| Crystal | Symmetry | Theory | Result | measured |
|---|---|---|---|---|
| CsTbCdSe₃ | Cmcm, No. 63 | GGA-PBEsol | lattice constant a 4.228 Å; lattice constant b 15.854 Å; lattice constant c 10.988 Å | a = 4.261, b = 15.832, c = 11.11 Å (153 K, diffraction, on the paper's own axes) |
| dwornikite (NiSO₄·H₂O) | - | BLYP | computed band gap 1.56 eV | - |